Computed values

Formula; Symmetry; Case; Functional; Remark; Result; measured
B-Nb2O5; -; +0.8% uniaxial deformation along [010]; DFT-r2SCAN; -; CBM effective mass 1.24 m0; Nb2O5 (α): electron mass = 4 m_e (oxygen-deficient, n-type, Seebeck effect)
Sb2Te3; R-3m; under an applied pressure of 1.5 GPa; PBE+D3(BJ); without LO-TO splitting; maximum zone-center phonon frequency (no LO-TO splitting) 171 1/cm; Sb2Te3 (rhombohedral layered tetradymite type, R-3m) at ambient pressure: highest zone-centre phonon = 165.3 cm⁻¹ (single crystal, 300 K, Raman spectroscopy)
MoRu; P-6m2; under an applied pressure of 2.5 GPa; DFT-PBEsol; without LO-TO splitting; maximum zone-center phonon frequency (no LO-TO splitting) 171 1/cm; -
Nb4CN3; P-3m1; under biaxial strain of -0.8% in the (11-20) plane; DFT-PBEsol; -; V/N 10.4 A^3/atom; -
LaBiAl2O6; I-42m; under uniaxial strain of +1.5% in the [100] direction, other dimensions fixed; DFT-PBEsol; -; CBM effective mass 0.30 m0; -
HfTiO4; P21; -0.5% uniaxial deformation along [100]; DFT-PBE; -; "lattice parameter a 4.981 Å; cell length b 5.069 Å; cell length c 5.191 Å; ρ_calc 7.458 g/cm³; ⟨dNN⟩ 1.993 Å; shortest center-to-vertex distance in the Ti coordination polyhedron 1.873 Å"; unstrained HfTiO4 (Pbcn): density = 7.21 g/cm³
HfZrBi2Br2; -; 2D sheet; DFT-PBE; -; work function φ 4.24 eV; -
C3Si3N8; P-6; -; DFT-PBEsol; -; calculated Eg^dir 2.402 eV; -
Ru2NbVN4; Cm; -; RPBE; -; density of states within about 0.2 eV of the Fermi energy 0.524 states/eV per atom; -
half-Heusler MnPdSb; -; alternating spin-up and spin-down (001) planes; AM05; -; net magnetic moment μ 0.00 μB/atom; MnPdSb (C1b, F-43m): saturation moment per atom = 1.32 μB
hcp Ni; P63/mmc; +1.6% uniaxial deformation along [1-100]; DFT (LDA); -; "density of states within about 0.2 eV of the Fermi energy 2.009 states/eV per atom; spin polarization ratio near the Fermi energy -83.29 %; highest spin moment of any atom 0.678 Bohr magnetons; energy difference ΔE with respect to the unstrained lattice 2.486 meV per atom; uniaxial stress σ (positive in tension) 4.529 GPa"; unstrained Ni (Fm-3m): ordered moment = 0.6 μB (for Ni, reduced to saturation at 0 K)
TaWC2; R-3m; -; DFT-PBE; -; "DOS at the Fermi level 0.367 states/eV per atom; Fermi-surface average of vF 7.727 10⁵ m/s"; -